DFT results

As measured, SrSnO3 (Pnma) has a volume of 13.07 Å³/atom (diffraction). r2SCAN predicts that strontium stannate (Imma) has a volume of 13 Å³ per atom.

r2SCAN predicts that Zr6CoSn2 (P-62m) has a volume of 21 Å³ per atom.

r2SCAN+rVV10 gives NaPOS2 (P2_1) a volume of 21 Å³ per atom.

r2SCAN gives Ba2HfGeO6 (Fm-3m) a volume of 13 Å³ per atom.

r2SCAN+U gives LaFeO4 (I4_1/amd) a volume of 15 Å³ per atom.

r2SCAN predicts that BP5 (Amm2) has a volume of 17 Å³ per atom.

r2SCAN+rVV10 gives NaBeF3 (P-1) a volume of 12 Å³ per atom.

r2SCAN predicts that Zn2PbAs2 (P-3m1) has a volume of 22 Å³ per atom.

r2SCAN gives Mo2ReB2 (P4/mbm) a volume of 11 Å³ per atom.

r2SCAN gives KHg2ScTe4 (C2/m) a volume of 35 Å³ per atom.

r2SCAN predicts that SrMgCd3 (I-4m2) has a volume of 27 Å³ per atom.

In the lab, PtSi (Pnma) shows a volume of 14.95 Å³/atom (diffraction). r2SCAN gives orthorhombic PtSi (Pnma) a volume of 15 Å³ per atom.

r2SCAN gives Ba2TaSbO6 (R3) a volume of 16 Å³ per atom.

r2SCAN+rVV10 predicts that SiB2O5 (P1) has a volume of 13 Å³ per atom.

r2SCAN+rVV10 predicts that Ac2Al2I (R-3m) has a volume of 32 Å³ per atom.

r2SCAN predicts that Li2HF (R-3m) has a volume of 8 Å³ per atom.